DFT results

Calculations on HfCoGe2Si2 (space group R3m) with MACE-MPA-0 (machine-learned potential) yield an incompressibility of 119 GPa.

Calculations on Cd₄Hg₂SSe₅ (space group P3m1, no. 156) with PET-OMAD-S (machine-learned potential) yield an incompressibility of 52 GPa.

With EAM (force field), we obtain for Co₅AgNi₄ (space group P3m1, no. 156) an incompressibility of 155 GPa.

Calculations on MnFePt₆ (space group P4/mmm, no. 123) with PET-OMat-S (machine-learned potential) yield an incompressibility of 194 GPa.

Calculations on L12 SnPd₃ with BLYP yield an incompressibility of 111 GPa.

With PBE+D3(BJ)-ATM, we obtain for ScInN2 (space group P4/mmm) an incompressibility of 188 GPa.

Measurements on TaC (Fm-3m) find a bulk modulus of 344 GPa (room-temperature experiment of Brown et al. 1966). With LDA, we obtain for cubic TaC an incompressibility of 360 GPa.

With PET-MAD-S 1.6 (machine-learned potential), we obtain for LiSc (space group Pm-3m) an incompressibility of 55 GPa.

Calculations on NiSi2 (space group I4/mmm) with SevenNet-l3i5 (machine-learned potential) (remark: doubtful: it relaxed to a cell whose proportions differ from the given one's by over 8%) yield an incompressibility of 176 GPa.

Calculations on BaSrPCl (space group P4/mmm) with r2SCAN yield an incompressibility of 39 GPa.

Calculations on Zn2SnGeO6 (space group R3) with SevenNet-l3i5 (machine-learned potential) yield an incompressibility of 179 GPa.

With MACE-MPA-0 (machine-learned potential), we obtain for TiWAl₂Ni₂ (space group Imm2, no. 44) an incompressibility of 204 GPa.

With GFN1-xTB (tight binding), we obtain for ZrSnPt₂S₈ (space group C2/m, no. 12) an incompressibility of 33 GPa.

Calculations on BiAsSe₄ (space group Cm, no. 8) with PET-OMat-S (machine-learned potential) yield an incompressibility of 29 GPa.

With PET-MAD-S 1.6 (machine-learned potential), we obtain for TiNbAl₆ (space group C2/m, no. 12) an incompressibility of 110 GPa.

In experiments on CdTe (cubic, F-43m), the bulk modulus is 42.4 GPa (298 K). Calculations on hexagonal CdTe with SevenNet-l3i5+D3(BJ) (machine-learned potential) yield an incompressibility of 41 GPa.

Calculations on Cu₂BaGeO₄ (space group P-3m1, no. 164) with MACE-MPA-0 (machine-learned potential) yield an incompressibility of 51 GPa.

Calculations on La₃Sn (space group Pm-3m, no. 221) with PBEsol yield an incompressibility of 49 GPa.

In the lab, unstrained ThC (Fm-3m) shows a bulk modulus of 109 GPa. With PBEsol, we obtain for ThC (space group Fm-3m, no. 225) (on the lattice of ThN) an incompressibility of 189 GPa.

Calculations on Sn₅C₃ (space group P-43m, no. 215) with PBE yield an incompressibility of 79 GPa.

With PBEsol, we obtain for YBa₂NbO₆ (space group P4/mmm, no. 123) an incompressibility of 139 GPa.

Calculations on KMgScN₂ (space group P-4m2, no. 115) with PBEsol yield an incompressibility of 49 GPa.

With SevenNet-l3i5 (machine-learned potential), we obtain for HgBa₂CoO₄ (space group P4/mmm, no. 123) (remark: doubtful: it relaxed to a cell whose proportions differ from the given one's by over 8%) an incompressibility of 62 GPa.

Calculations on Sn3As4 (space group P-43m) with PBEsol yield an incompressibility of 43 GPa.

Calculations on MoSeTe (space group P-6m2) with LDA yield an incompressibility of 51 GPa.

Calculations on CaCdSnH₂ (space group P3m1, no. 156) with PBEsol yield an incompressibility of 44 GPa.

Calculations on TiSiO₄ (space group Cmmm, no. 65) with MACE-MPA-0 (machine-learned potential) yield an incompressibility of 248 GPa.

With PBE, we obtain for tsumgallite (HGaO₂) an incompressibility of 123 GPa.

Calculations on Mg₂Cu₃O₅ (space group Imm2, no. 44) with MACE-MPA-0 (machine-learned potential) yield an incompressibility of 115 GPa.

With MACE-MPA-0 (machine-learned potential), we obtain for Mn₂Fe₄CdGe (space group R-3m, no. 166) an incompressibility of 136 GPa.

Calculations on Mn₂ZnHgSb₄ (space group P-3m1, no. 164) with MACE-MPA-0 (machine-learned potential) (remark: not the ground state) yield an incompressibility of 41 GPa.

With PET-OMat-S+D3(BJ) (machine-learned potential), we obtain for MgGeN₂ (space group R-3m, no. 166) (on the lattice of MgSnN2) an incompressibility of 77 GPa.